Computed values

L10 CoPt (space group P4/mmm), ferromagnetic (110) planes stacked antiferromagnetically by DFT-PBE => total magnetic moment per atom 0.00 μB per atom [experimental value: CoPt (P4/mmm): net moment 1.2 μB/atom]
VSiCSn (space group R3m) by rev-vdW-DF2 => volume 15.6 Å3/atom
SnSi3CGe3 (space group Cm) by PET-MAD-S 1.6 (machine-learned potential) => volume 19.6 Å3/atom
ScTlS2 (space group P63/mmc), [0001], [1-100] shear strain component = +5.4% by LAK => hole effective mass mh* harmonically averaged over directions 0.415 m_0, strain energy 4.490 meV/atom, tangential stress 1.100 GPa
ordered Si0.5Ge0.25Sn0.25 (space group P3m1), -1.5% (0001) biaxial strain by PET-OMAD-S (machine-learned potential) => volume 23.5 Å3/atom
Li16Nb2N8O (space group R-3), (0001) in-plane biaxial strain of +1.6%, no out-of-plane cell relaxation by HSE06@PBE => computed direct gap Eg,dir 4.573 eV
BiSbTe3 (space group Pmc21), +0.8% (001) biaxial strain by PBE+D3(BJ) => computed E_gap 0.36 eV
Y3ScGa2N6 (space group Pmmm) by PET-MAD-S 1.6 (machine-learned potential) (remark: without LO-TO splitting) => maximum zone-center phonon frequency (no LO-TO splitting) 643 cm-1
Ga3AlP4 (space group P3m1), +1% uniaxial strain along [0001] by DFT-PBEsol => volume 20.3 Å3/atom
cubic perovskite RbZnF3 (space group Pm-3m), +1.5% biaxial strain in the (111) plane by r2SCAN+D3(BJ) => frequency of the lowest Γ-point optical mode (negative values denote imaginary frequencies) 118.8 cm-1, average electronic part of the relative permittivity 2.393, mean long-wavelength refractive index 1.547, refractive index difference ne − no -0.003 [experimental value: unstrained RbZnF3 (Pm-3m): refractive index 1.508 (powder, at 589 nm, grain immersion)]
L10 NiFe (space group P4/mmm), initial structure: P4/mmm by DFT-r2SCAN => computed E_gap 0.00 eV
CdMnTe2 (space group P3m1) by PET-OMat-S (machine-learned potential) (remark: not the ground state) => Voigt–Reuss–Hill shear modulus 12.03 GPa, Hill Young's modulus EH 32.48 GPa, stiffness matrix element C11 54.39 GPa, stiffness matrix element C12 31.19 GPa, stiffness matrix element C13 23.29 GPa, stiffness matrix element C33 60.55 GPa
Cs2SnBr3I3 (space group Fmm2) by PBE+D3(BJ) => computed E_gap 0.58 eV [experimental value: Cs2SnBr3I3 (cubic, Fm-3m): band gap 1.43 eV]
silicon dioxide (space group I41/amd), ε = -2.4% along [100], all other strain components zero by SevenNet-0+D3(BJ) (machine-learned potential) => frequency of the lowest Γ-point optical mode (negative values denote imaginary frequencies) 304.0 cm-1
1T-platinum(IV) sulfide, in the unit cell of PtSe2 by DFT-r2SCAN => computed direct gap Eg,dir 0.689 eV
PbSi5Ge4C2 (space group Cm), +1.5% (001) biaxial strain by DFT-r2SCAN => longest Pb–neighbour distance in the first coordination sphere 2.668 Å, strain along the (001) plane normal -0.614 %
Sn3Si7 (space group Imm2) by GLLB-SC (remark: doubtful) => me* 0.29 m_0
smithsonite (zinc carbonate) (space group R-3c) by GW (G0W0 from PBE) => computed E_gap 6.18 eV
NaCa2V3O10 (space group P4/mmm) by DFT-PBE => volume 12.3 Å3/atom
WMo2N3 (space group P-6m2) by PET-OMat-S (machine-learned potential) => stiffness matrix element C44 277.0 GPa, Poisson's ratio νH in the Hill approximation 0.241, polycrystalline longitudinal sound velocity 7.482 km/s, polycrystalline transverse sound velocity 4.369 km/s, elastic-constant Debye temperature TD 667.4 K
InAlAsN (space group Pmm2) by LAK (remark: doubtful: the k-mesh, or the interpolation on it, may be too coarse) => density of states within about 0.2 eV of the Fermi energy 0.245 states/eV per atom
Zr3CN2 (space group Immm), uniaxial [001] strain of -2% by DFT-PBE => density of states within about 0.2 eV of the Fermi energy 0.280 states/eV per atom, strain energy 6.173 meV/atom, uniaxial stress (+ tensile, − compressive) -8.056 GPa
TiWO5 (space group Amm2) by RPBE (remark: doubtful: it includes the strain energy of another functional's geometry) => formation energy -2.34 eV per atom
magnesium germanium nitride (space group R-3m) by DFT (LDA) (remark: doubtful: it includes the strain energy of another functional's geometry) => formation energy -0.69 eV per atom
B1 table salt by PET-OMAD-S (machine-learned potential) => bulk modulus 25 GPa [experimental value: bulk modulus 23.8 GPa (halite, static compression)]
Rb2NiTe2 (space group Immm), [100], [010] shear strain component = +3% by DFT (LDA) (remark: without LO-TO splitting) => maximum zone-center phonon frequency (no LO-TO splitting) 257 cm-1
NaLaSn2O6 (space group P4/mmm) by DFT-PBEsol => Voigt–Reuss–Hill shear modulus 79.71 GPa, Hill Young's modulus EH 205.0 GPa, stiffness matrix element C11 301.7 GPa, stiffness matrix element C12 74.72 GPa, stiffness matrix element C13 97.63 GPa
BiMnVO6 (space group P42nm) by PBE+U => total magnetic moment per atom 0.43 μB per atom
Rb5AgTe3 (space group P-62m), in the unit cell of K5AgTe3 by PET-OMat-S (machine-learned potential) => frequency of the lowest Γ-point optical mode (negative values denote imaginary frequencies) -25.72 cm-1
BiAlO3 (space group P63/mmc), in the unit cell of InAlO3 by DFT-PBEsol => frequency of the lowest Γ-point optical mode (negative values denote imaginary frequencies) 62.22 cm-1
SnGeSi2O8 (space group Imm2) by AM05 => me* 0.31 m_0
lead iron tantalate (space group Fm-3m), under 4 GPa by DFT-PBEsol => density of states within about 0.2 eV of the Fermi energy 0.155 states/eV per atom, highest spin moment of any atom 3.927 Bohr magnetons [experimental value: Pb2FeTaO6 (alloy, R3m) at ambient pressure: ordered moment 3.08 μB (for Fe, 10 K, neutron powder diffraction)]